According to rMS-RPBEl, the (010) MnP-type WP surface (space group Pnma) (t_film = 4.8 Å) (remark: doubtful: it includes the strain energy of another functional's geometry) has a γ_surf of 2.0 J m⁻².
According to r2SCAN, a neutral Cu vacancy in Cs2AgCuO4 (space group Amm2) (32-atom cell) has a total spin magnetic moment of the cell of 3 Bohr magnetons.
According to MACE-MPA-0 (machine-learned potential), Mg2Ir2Si (space group P4/mbm) has a mean atomic volume of 16 Å³ per atom.
According to PBEsol, ThPo2Br2 (space group C2/m) (remark: doubtful) has an electronic density of states near the Fermi level (within about 0.4 eV) of 0.183 states/eV per atom.
According to PBEsol, the (10-10) surface of AlGeO3 (space group P-31m) (4.2 Å film) has a calculated minimum direct energy gap of 2.812 eV.
According to DD-PBE0, the N_O defect (2-fold site) in SrAl2Ge2O8 (space group P-3) (substitution level 1/24) has a total spin magnetic moment of the cell of 1 Bohr magnetons.
At the r2SCAN level, the neutral V_Ru defect (14-fold site) in Hf3TaRu4 (space group P4/mmm) (32-atom host supercell, chemical potentials taken from the elemental phases) shows a defect formation enthalpy ΔH_f of 2.0 eV.
According to PBEsol+DMFT, Sn substituting for Ti (site 3 of 3) in Cr2Ti3CN4 (space group R3m) (1 in 12) has a largest screened d-shell local moment in the paramagnetic phase of 2.615 Bohr magnetons and a largest unscreened (instantaneous) d-shell local moment of 2.899 Bohr magnetons.
At the r2SCAN level, Lu substituting for Sr (3-fold site) in Sr2ZnAsBi (space group P-1) (1 in 12) shows a ΔE_sub of 0.9 eV.
At the PBEsol level, FeNi5As (space group P4/mmm) shows a net magnetization of 0.7 μB/atom.
According to PBEsol+DMFT, a neutral Mg vacancy (site 1 of 2) in Mg2RuFeO6 (space group R3) (40-atom cell) has a largest screened d-shell local moment in the paramagnetic phase of 4.282 Bohr magnetons and a largest unscreened (instantaneous) d-shell local moment of 4.373 Bohr magnetons.
According to PBEsol, Ti2IrRhCo2Al2 (space group P-4m2) has an a-axis length of 4.199 Å and a c-axis lattice parameter of 5.936 Å.
According to WC, Fe5Ni7 (space group C2/m) has an electronic density of states near the Fermi level (within about 0.4 eV) of 0.934 states/eV per atom, a spin polarization ratio near the Fermi energy of -49.05 % and a largest on-site spin moment of 2.688 Bohr magnetons.
At the PBEsol level, a neutral Ga vacancy in EuGaGe (space group P63/mmc) (36-atom cell, from the pure elements) shows a defect formation enthalpy ΔH_f of 1.0 eV.
At the MS1 level, the (110) ordered Ba0.5Sr0.5Al surface (space group Cmcm) (t_film = 8.8 Å) (remark: doubtful: it includes the strain energy of another functional's geometry) shows a γ_surf of 0.6 J m⁻².
Measurements on SrBiO3 (P21/c) find a volume of 15.38 Å³/atom (diffraction). At the r2SCAN level, SrBiO3 (space group C2/m) shows a mean atomic volume of 16 Å³ per atom.
At the PBEsol level, Ti4CP2N (space group P-3m1) shows an electronic density of states near the Fermi level (within about 0.2 eV) of 0.460 states/eV per atom, an arithmetic mean of the Voigt and Reuss shear moduli of 125.4 GPa, an E_Hill of 312.7 GPa, an elastic stiffness c11 of 310.3 GPa, an elastic stiffness c12 of 130.2 GPa and an elastic stiffness c13 of 150.0 GPa.
At the HSE06 level, the neutral V_O defect in Pb2AlTaO6 (space group R-3) (40-atom simulation cell) (remark: doubtful) shows a calculated maximum bandgap in the neighbourhood of the Fermi energy of 1.619 eV.
At the r2SCAN+rVV10 level, a two-dimensional crystal of CaSn2S5 (space group Pmmn) (2L) shows a CBM depth below vacuum of 4.9 eV.
At the PET-OMAD-S (machine-learned potential) level, ordered Ta0.5Nb0.5V5 (space group C2/m) shows an E_f of 0.0 eV per atom.
At the r2SCAN+D3(BJ) level, a two-dimensional crystal of SnSb3Te6 (space group Cm) (1-layer slab) shows a cleaving energy of 0.4 J m⁻².
At the SevenNet-l3i5 (machine-learned potential) level, BeAg2SiTe2Se2 (space group C2) shows a mean atomic volume of 26 Å³ per atom.
At the PBEsol level, the Si_Al defect in inverse Heusler Fe2CoAl (substitution level 1/8) (remark: doubtful: the average over energy may be far from the value at the Fermi level itself, and can even change the other way) shows a spin polarization ratio near the Fermi energy of -0.66 %.
According to SCAN+rVV10, a neutral Sb vacancy (site 1 of 7) in In2Ga6AsSb7 (space group Cm) (48-atom cell) has a calculated gap between the highest occupied and lowest unoccupied levels of 0.000 eV.
According to HSE06, K substituting for La in La2AuZnSi2 (space group P-6m2) (1 in 8) has a ΔE_sub of 2.5 eV.
According to r2SCAN+SOC, the (001) Ta2WGe6 surface (space group C222) (t_film = 20.1 Å) has a calculated band-gap energy of 0.0 eV.
At the OFR2 level, Sn substituting for Co in Co2AlSi2 (space group P-3m1) (1 in 12) shows an electronic density of states near the Fermi level (within about 0.4 eV) of 0.257 states/eV per atom.
At the HSE06 level, the neutral V_O defect (next to 1 Al and 1 Si) in Ca3Al3Si2TaO14 (space group P321) (46-atom host supercell, chemical potentials taken from the elemental phases) (remark: doubtful: it includes the strain energy of another functional's geometry) shows a defect formation enthalpy ΔH_f of 6.0 eV.
According to LDA, the (11-20) NiAgCu2Al6 surface (space group P3m1) (t_film = 4.1 Å) (remark: doubtful: it includes the strain energy of another functional's geometry) has a γ_surf of 1.5 J m⁻².
According to r2SCAN, the Pb_Ga defect in Zr5Co2Ga (space group I4/mcm) (substitution level 1/4) has an a-axis length of 7.200 Å, a c-axis lattice parameter of 11.82 Å, an average distance from the impurity site to the 10 nearest atoms of 3.087 Å and an atomic volume change ΔΩ/Ω_0 of 1.934 %.
According to r2SCAN+D3(BJ), the Na_Hf defect in cotunnite HfO2 (space group Pnma) (substitution level 1/8) has a ΔE_sub of 11.5 eV.
According to HSE06, the (010) surface of Mg3SeTe2 (space group Cc) (6.7 Å film) has an IP of 6.1 eV.